Calculations on BaTm$_2$O$_4$ (No. 62) with r2SCAN (remark: 4f levels left out) yield a calculated E$_g$ of 3.9 eV.
With r2SCAN, we obtain for La4N2S3 (Pnnm) a calculated E$_g$ of 1.4 eV.
Calculations on Cd$_2$Sb$_2$O$_7$ (cadmium pyroantimonate) (No. 227) with r2SCAN yield a calculated E$_g$ of 1.3 eV.
With r2SCAN, we obtain for La2Cu(SeO3)4 (P21/c) a calculated E$_g$ of 1.9 eV.
Calculations on KTlO (No. 12) with r2SCAN yield a calculated E$_g$ of 1.5 eV.
With r2SCAN, we obtain for SrCaZnAsP (No. 36) a calculated E$_g$ of 1.1 eV.
With r2SCAN, we obtain for CaAl$_2$S$_4$ (calcium thioaluminate) (No. 70) a calculated E$_g$ of 3.9 eV. When CaAl2S4 (Fddd) is measured, the band gap is 4.83 eV (single crystal, 13 K, optical absorption).
With r2SCAN, we obtain for YbAgO$_2$ (No. 166) a calculated E$_g$ of 0.6 eV.
Calculations on Ho2PbS4 (Pnma) with r2SCAN (remark: 4f levels left out) yield a calculated E$_g$ of 2.7 eV.
Calculations on Ag$_3$Ni$_2$O$_4$ (No. 194) with r2SCAN+U yield a calculated E$_g$ of 0.0 eV.
Calculations on PbBiO(PO$_4$) (No. 2) with r2SCAN yield a calculated E$_g$ of 3.9 eV.
With r2SCAN+rVV10, we obtain for MgAl$_2$Te$_3$Se (No. 1) a calculated E$_g$ of 2.6 eV.
Calculations on double perovskite Ba$_2$LuIrO$_6$ with r2SCAN yield a calculated E$_g$ of 0.0 eV.
Calculations on Na$_3$POS$_3$ (sodium trithiophosphate) (No. 36) with r2SCAN yield a calculated E$_g$ of 3.4 eV.
Calculations on GeV4S8 (I-4m2) with r2SCAN yield a calculated E$_g$ of 0.1 eV. When GeV4S8 (cubic lacunar spinel, F-43m) is measured, the band gap is 0.35 eV (single crystal, 300 K, infrared reflectivity).
Calculations on Pr$_3$RuO$_7$ (No. 38) with r2SCAN (remark: 4f levels left out) yield a calculated E$_g$ of 1.2 eV.
Calculations on gamma-MoNi$_3$ with r2SCAN yield a calculated E$_g$ of 0.0 eV.
With r2SCAN+U, we obtain for NiS$_3$O$_9$ (No. 9) a calculated E$_g$ of 2.3 eV.
Calculations on CdGa$_4$Sb$_4$S (No. 160) with r2SCAN+rVV10 yield a calculated E$_g$ of 0.4 eV.
Calculations on Ac$_2$NI$_2$Cl (No. 72) with r2SCAN+rVV10 yield a calculated E$_g$ of 3.0 eV.
Calculations on RuTaO4 (I41md) with r2SCAN yield a calculated E$_g$ of 0.0 eV.
With r2SCAN+rVV10, we obtain for CaLaCuSe$_3$ (No. 63) a calculated E$_g$ of 1.4 eV.
Calculations on LaSbF8 (P21/m) with r2SCAN yield a calculated E$_g$ of 5.1 eV.
With r2SCAN+U, we obtain for Sr$_2$MnHfO$_6$ (No. 87) a calculated E$_g$ of 2.3 eV.